First-principles data

compound; symmetry; system; method; result; observed
Au; Fm-3m; -; DFT-PBE; bulk modulus B 141 GPa; bulk modulus 173.2 GPa (298 K, isothermal)
hafnium diboride (HfB₂); P6/mmm, #191; at 16 GPa; MS2; atomic volume 9.2 Å³/atom; HfB2 (P6/mmm) at ambient pressure: volume 9.90 Å³/atom (diffraction)
hafnium tin oxide (HfSnO₄); Cmmm, #65; +1% biaxial strain in the (001) plane, other dimensions held; DFT-r2SCAN; "energy difference ΔE with respect to the unstrained lattice 3.131 meV per atom; mean in-plane stress σ∥ (positive = tensile) 4.517 GPa"; -
Pb2SnNb3O9; P-3m1; -1% uniaxial strain along [11-20]; vdW-DF-cx; N(E) within ~0.4 eV of EF 0.352 states/eV per atom; -